Calculated properties

| Crystal | Symmetry | Theory | Volume [Å³ per atom] | measured |
|---|---|---|---|---|
| CeMn2Si2 | I4/mmm | DFT-r2SCAN | 17.8 | - |
| dilithium tungstate-IV | - | DFT-r2SCAN | 10.3 | volume = 10.36 Å³/atom (diffraction) |
| MgIn2GeN4 | I-42m | HSE06+D3 | 13.2 | - |
| BiGaTe2 | R3m | r2SCAN+rVV10 | 32.7 | - |
| orthorhombic Ca2 Pt2 Zn1 | Immm, #71 | r2SCAN+rVV10 | 20.6 | - |
| tetragonal Ag3 Ti1 | P4/nmm, #129 | DFT-PBEsol | 16.6 | - |
| orthorhombic Fe4 Zn1 | Fmmm, #69 | DFT-r2SCAN | 12.1 | - |
| monoclinic Ag1 La5 Te4 | C2/m, #12 | DFT-r2SCAN | 33.8 | - |
| cubic Laves phase GdIr2 | - | DFT-r2SCAN | 18.0 | volume = 17.93 Å³/atom (diffraction) |
| rhombohedral Ge1 Sc2 Te1 | R3m, #160 | r2SCAN+rVV10 | 23.4 | - |
| β-cesium lead iodide dibromide | - | DFT-r2SCAN | 42.9 | - |
| hexagonal Ba3 Fe1 N3 | P63/m, #176 | DFT-r2SCAN | 22.6 | - |